According to HSE06, rhombohedral CsRbO (space group R-3m, rhombohedral) has a calculated minimum vertical gap between the valence and conduction bands of 2.23 eV and a calculated SOC-corrected band gap of 1.79 eV.
At the HSE06 level, tetragonal LaBiOS2 shows a calculated minimum vertical gap between the valence and conduction bands of 1.24 eV. Experimentally, LaBiOS2 (P4/nmm) has a band gap of 1.1 eV (layered BiS2-type, ceramic, 300 K, ultraviolet photoemission).
According to HSE06, orthorhombic Al2ZrO5 (space group Pmmn, orthorhombic) has a calculated minimum vertical gap between the valence and conduction bands of 5.26 eV and a calculated SOC-corrected band gap of 5.26 eV.
According to HSE06, LiTiSCl3 (space group P-3) has a calculated minimum vertical gap between the valence and conduction bands of 1.32 eV.
According to HSE06, Ca2Ge (space group Fm-3m) has a calculated minimum vertical gap between the valence and conduction bands of 1.08 eV.
At the r²SCAN+U level, monoclinic Sr4NiO5 (space group C2/m, monoclinic) shows a calculated minimum vertical gap between the valence and conduction bands of 2.20 eV.
According to HSE06, LaMoN3 (space group R-3) has a calculated minimum vertical gap between the valence and conduction bands of 2.71 eV.
At the HSE06 level, GaAl3N4 (space group Pm) shows a calculated minimum vertical gap between the valence and conduction bands of 4.95 eV, a crystallographic density D_x of 4.04 g/cm³ and an E_hull (compound itself excluded from the hull) of 4 meV/atom. Experimentally, Al0.75Ga0.25N (alloy, wurtzite, P63mc) has a band gap of 5.25 eV (film, 300 K, deep-UV photoluminescence).
At the r²SCAN+U level, triclinic NaCoTaO4 (space group P1, triclinic) shows a calculated minimum vertical gap between the valence and conduction bands of 2.41 eV.
At the r²SCAN+rVV10 level, Bi2InO2SeSCl (space group I4mm) shows a calculated minimum vertical gap between the valence and conduction bands of 1.32 eV.
At the r²SCAN+U level, orthorhombic NiFe2O4 (nickel ferrite) (space group I212121, orthorhombic) shows a calculated minimum vertical gap between the valence and conduction bands of 2.21 eV.
According to HSE06, trigonal Sc2IrO6 (space group P321, trigonal) has a calculated minimum vertical gap between the valence and conduction bands of 2.02 eV.
According to HSE06, BiB4N4 (space group P21/c) has a calculated minimum vertical gap between the valence and conduction bands of 0.13 eV and a calculated SOC-corrected band gap of 0.05 eV.
At the r2SCAN level, triclinic ScSi2O6 (space group P-1, triclinic) shows a calculated minimum vertical gap between the valence and conduction bands of 3.67 eV.
According to r2SCAN, orthorhombic NbO2F (niobium dioxyfluoride) (space group Imma, orthorhombic) has a calculated minimum vertical gap between the valence and conduction bands of 2.36 eV. In the lab, NbO2F (alloy, Pm-3m) shows a band gap of 3.2 eV.
According to HSE06, orthorhombic Li3Mn4CuP4 (space group Pccm, orthorhombic) has a calculated minimum vertical gap between the valence and conduction bands of 1.12 eV.